trigonal tellurium (space group P3<sub>1</sub>21) was studied in PBEsol (remark: without LO-TO splitting), where its top optical phonon equals 124 cm-1. Experimentally, it has a highest zone-centre phonon of 142 cm⁻¹ (crystalline tellurium, Raman scattering).
trigonal Sr<sub>3</sub>MgNb<sub>2</sub>O<sub>9</sub> (strontium magnesium niobate) (space group P-3m1) was studied in revPBE, where its volume equals 13 Å³/atom.
Within revPBE, rhombohedral LaBiAl<sub>2</sub>O<sub>6</sub> (space group R32) (remark: doubtful: it includes the strain energy of another functional's geometry) is found to have an energy of formation of -2.5 eV/atom.
Within PBEsol, chalcopyrite magnesium silicon nitride (space group I-42d) (at 2.5 GPa) is found to have a calculated band gap of 3.5 eV. In experiments on MgSiN2 (Pna21) at ambient pressure, the band gap is 5.6 eV (X-ray emission and absorption).
Within mBJ, monoclinic Na<sub>2</sub>CaSnO<sub>4</sub> (space group C2/m) (+1.6% biaxial strain in the (010) plane) (remark: doubtful: the gap is so narrow that the bands may be crossed or inverted) is found to have a calculated band gap of 0.1 eV.
Within CHGNet 0.3.0 (machine-learned potential), roquesite (copper indium disulfide) (+1.5% uniaxial strain along [110]) is found to have an energy relative to the unstrained cell of 0.369 meV/atom and a uniaxial stress, positive in tension of 0.345 GPa.
tetragonal Sr<sub>2</sub>CaRu<sub>3</sub>O<sub>9</sub> (space group P4/mmm) was studied in SevenNet-l3i5 (machine-learned potential), where its bulk modulus equals 152 GPa.
Within PET-OMAD-S (machine-learned potential), orthorhombic AlTaO<sub>4</sub> (aluminum orthotantalate) (space group Cmmm) (at 3 GPa) (remark: without LO-TO splitting) is found to have a top optical phonon of 846 cm-1.